Calculated properties

Compound, Space group, Case, Functional, V/N [Å3/atom], lab value
FeCoPd4Ni10, #12, [010] axis strained uniaxially by -0.5%, PBEsol, 12, -
MgCuSb2, #129, -, PBEsol, 21, -
SnSc2Se2Te2, #44, -, PBEsol, 27, -
Cd2HgZnS4, Pm, -, Stillinger-Weber (force field), 24, -
ordered InSe1.25S0.75, #8, Cm atomic arrangement with 40% mixed pairs, MACE-MPA-0+D3(BJ) (machine-learned potential), 25, -
Mg4TiSnO8, #2, -1% (001) biaxial strain, rigid-ion Morse (force field), 12, -
RbK4CuBi2, #166, -, AM05, 38, -
SrCu2O2, #141, -, SevenNet-l3i5 (machine-learned potential), 15, -
ordered Mo0.5W0.5N, #187, -, PBEsol, 10, -
C28H30O2S2, #2, at p = 2 GPa, HSE06+D3, 8, "C28H30O2S2 (P-1) at ambient pressure: volume = 9.95 Å³/atom (293 K, diffraction)"
YPdAu4, Cmcm, -, HSE06, 19, -
Mg3WPt12, #123, -, SevenNet-l3i5 (machine-learned potential), 16, -
NbW3SSe7, #156, at p = 4.5 GPa, GFN1-xTB (tight binding), 17, -
Hf8NiPd, #123, [110] axis strained uniaxially by -2%, PBEsol, 19, -
Co2Pt2PdNi, #99, -0.75% (001) biaxial strain, EAM (force field), 13, -
MgHg2Zn3Te6, #156, -1.2% (10-10) biaxial strain, r2SCAN, 31, -